DFT results

Formula	Symmetry	Case	experimental value	Theory	Remark	Result
GeSi2	Pmna, #53	-	-	sX-LDA	-	calculated smallest direct gap 0.646 eV
Ge9Si7	Cm	neutral Ge vacancy (site 4 of 9), 48-atom cell, Si-rich	-	DFT (PBEsol)	-	formation energy 2.90 eV
Ge5S2Se2Te	R3m, #160	(11-20) surface plane, slab thickness = 3.9 Å	-	HSE06 hybrid DFT	-	calculated smallest direct gap 1.578 eV
In5As3Sb2	C2/m	-	InAs0.6Sb0.4 (random alloy without CuPt ordering, F-43m): band gap 0.12 eV (film, 13 K, photoluminescence)	DFT-LDA	-	calculated band gap 0.00 eV
Pt5Pd4	Immm	-	-	PET-MAD-S 1.6 (machine-learned potential)	-	formation energy -0.05 eV per atom
Rb3K2AgSb2	R-3m, #166	-	-	r2SCAN meta-GGA	-	volume 39.4 Å³ per atom
MgZnIn	P-6m2, #187	(11-20) surface plane, slab thickness = 11.6 Å	-	r2SCAN meta-GGA	-	density of states within about 0.2 eV of the Fermi level 0.375 states/eV per atom
Hf2ZrW3C6	C2/m, #12	-	-	r2SCAN meta-GGA	-	density of states within about 0.4 eV of the Fermi level 0.269 states/eV per atom
GeSi5	P-6m2, #187	Ga replacing Si (site 2 of 5), substitution level 1/40	-	r²SCAN+rVV10	doubtful: it includes the strain energy of another functional's geometry	substitution energy 0.31 eV
Sc2Zn2Sn	P4/mbm	(100) surface, 13.6 Å film	-	r2SCAN meta-GGA	-	surface energy 1.30 J/m²
K5H3F2	C2/m, #12	(110) surface plane, slab thickness = 14.6 Å	-	vdW-DF2	-	ionization potential 3.96 eV
MnGa2Se4	I-4	Al substituting for Mn, 1 in 5	undoped MnGa2Se4 (defective chalcopyrite, I-4): band gap 2.67 eV (single crystal, 0 K, temperature-dependent optical absorption)	vdW-DF-cx	-	calculated widest gap near the Fermi level 1.082 eV; calculated gap between filled and empty levels 0.000 eV
SrPbZr3O8	Cm, #8	-	-	MACE-MPA-0 (machine-learned potential)	-	bulk modulus 94 GPa
Co2PdAl3	P4/mmm, #123	-	-	GAM	-	density of states within about 0.2 eV of the Fermi level 0.426 states/eV per atom
ScCuSe2	C2/m, #12	(110) surface plane, slab thickness = 11.1 Å	-	DFT (PBEsol)	-	calculated smallest direct gap 1.130 eV
MgLu2Ge2	P4/mbm	(100) surface, 14.1 Å film	-	r²SCAN+SOC	-	density of states within about 0.2 eV of the Fermi level 0.292 states/eV per atom